FeSeCl7 (P1): calculated and measured properties

Volume: lab: 27.82 Å³/atom (diffraction) | calculated: r²SCAN+rVV10 26.42 Å³/atom; r²SCAN+U+rVV10 26.56 Å³/atom